Q: What does HSE06+D3 give for C2H6N4Se2 (No. 14) (under 3 GPa pressure)?
A: The volume per atom is 10 Å^3/atom.

Task: estimate the r²SCAN result for Ir1 Ru1 Sc4 (No. 97) (under 4 GPa pressure).
Answer: volume per atom 19 Å^3/atom

Q: What does r²SCAN give for La1 Pb2 Pt1 Si1 (No. 107) (-2.4% strain applied along the [110] axis)?
A: The volume per atom is 25 Å^3/atom.

Q: What does GGA-PBEsol give for TmMn2Ge2 (I4/mmm)?
A: The volume per atom is 16 Å^3/atom.

Task: estimate the GGA-PBEsol result for Pt3 Ti2 (No. 71).
Answer: volume per atom 15 Å^3/atom

Q: What does r²SCAN give for O8 Se3 Te1 (No. 5)?
A: The volume per atom is 14 Å^3/atom.

Q: What does GGA-PBEsol give for I1 Ni1 O6 Rb1 (No. 149) (under 6 GPa pressure)?
A: The volume per atom is 14 Å^3/atom.

Task: estimate the GGA-PBEsol result for L12 CrPd3 (Pm-3m) (+0.8% biaxial strain in the (001) plane).
Answer: volume per atom 14 Å^3/atom

Q: What does MACE-MPA-0 (machine-learned potential) give for Co4Pd (R-3m)?
A: The volume per atom is 12 Å^3/atom.

Task: estimate the GGA-PBEsol result for Au8InSn2 (C2/m).
Answer: volume per atom 19 Å^3/atom

Task: estimate the GGA-PBEsol result for Ti3Ni2In3 (P-62m).
Answer: volume per atom 16 Å^3/atom

Q: What does r2SCAN+rVV10 give for Mo2 S8 Sn1 Zr1 (No. 10) (under 4 GPa pressure)?
A: The volume per atom is 19 Å^3/atom.

Q: What does BEEF-vdW give for Ag1 Ir1 W2 (No. 25) (under 4 GPa pressure)?
A: The volume per atom is 16 Å^3/atom.

Task: estimate the PET-OMAD-S+D3(BJ) (machine-learned potential) result for ordered Cd0.25Hg0.75S (No. 160) (+2.4% strain applied along the [1-100] axis).
Answer: volume per atom 25 Å^3/atom

Task: estimate the GGA-PBEsol result for Co3 Ru1 Si8 (No. 65).
Answer: volume per atom 13 Å^3/atom

Q: What does r2SCAN+rVV10 give for Hf3 Se7 Te3 Ti2 (No. 156)?
A: The volume per atom is 26 Å^3/atom.

Task: estimate the rVV10 result for Se2 V5 (No. 139).
Answer: volume per atom 16 Å^3/atom

Experiment gives GeBr4 (P21/c) at ambient pressure a volume of 34.68 Å³/atom (93 K, diffraction).
Task: estimate the rVV10 result for germanium tetrabromide (GeBr4) (No. 121) (under 1.5 GPa pressure).
Answer: volume per atom 30 Å^3/atom

Task: estimate the GGA-PBEsol result for Co2 Ir1 Ti3 (No. 164) (+3% strain applied along the [1-100] axis).
Answer: volume per atom 14 Å^3/atom

Q: What does HSE give for N2 O1 Ta1 Y1 (No. 99) (under 10 GPa pressure)?
A: The volume per atom is 13 Å^3/atom.

Task: estimate the r2SCAN+D3(BJ) result for nitrogen (N) (No. 4) (under 3 GPa pressure).
Answer: volume per atom 15 Å^3/atom

Task: estimate the rVV10 result for B2 Co5 (No. 65) (remark: doubtful: it relaxed to a cell whose proportions differ from the given one's by over 8%).
Answer: volume per atom 9 Å^3/atom

In experiments on unstrained HBr (Cmc21), the volume is 23.36 Å³/atom (diffraction).
Task: estimate the MACE-MPA-0+D3(BJ) (machine-learned potential) result for hydrogen bromide phase III (No. 36) (biaxial ε_∥ = -2.4%, (001) plane).
Answer: volume per atom 23 Å^3/atom

Q: What does vdW-DF3-opt2 give for N2 Pb1 Zr1 (No. 166)?
A: The volume per atom is 15 Å^3/atom.